Computed values

[PBEsol] wurtzite-derived Zn2SbN3 [Cmc21] (remark: doubtful: the gap is so narrow that the bands may be inverted): orientationally averaged effective hole mass (harmonic average) = 0.188 m₀
[BLYP] delafossite CuAlO2 [R-3m] (remark: doubtful): orientationally averaged effective hole mass (harmonic average) = 1.187 m₀ [lab value: hole mass 0.6 m_e (delafossite 3R, single crystal, in the basal plane, 300 K, ARPES)]
[PBEsol] MgSnO3 [Cmcm] (remark: doubtful): orientationally averaged effective hole mass (harmonic average) = 2.146 m₀
[r2SCAN+D3(BJ)] trigonal ordered GaTe₀.₂₅Se₀.₂₅S₀.₅ [P3m1, trigonal], 1 + 1 superlattice: orientationally averaged effective hole mass (harmonic average) = 0.271 m₀
[r2SCAN] trigonal LaAgCdP₂ [P3m1, trigonal]: orientationally averaged effective hole mass (harmonic average) = 0.281 m₀
[PBEsol] SrLiSbTe3 [P21/m] (remark: doubtful): orientationally averaged effective hole mass (harmonic average) = 0.475 m₀
[PBEsol] rhombohedral CdZn₅Se₃S₃ [R3, rhombohedral], 1 + 1 superlattice: orientationally averaged effective hole mass (harmonic average) = 0.300 m₀
[WC] cubic NaSrSb [F4̄3m, cubic]: orientationally averaged effective hole mass (harmonic average) = 3.352 m₀
[mTASK] triclinic ordered RbTe₀.₅Se₀.₅S₂ [P1, triclinic]: orientationally averaged effective hole mass (harmonic average) = 1.413 m₀
[HSE06] FrKAg2Te2 [P-3m1]: orientationally averaged effective hole mass (harmonic average) = 0.213 m₀
[HSE06] MgCdSe2 [I-42d]: orientationally averaged effective hole mass (harmonic average) = 0.418 m₀
[SCAN] tetragonal ordered RbSr₀.₅Ca₀.₅P [P4̄m2, tetragonal]: orientationally averaged effective hole mass (harmonic average) = 1.112 m₀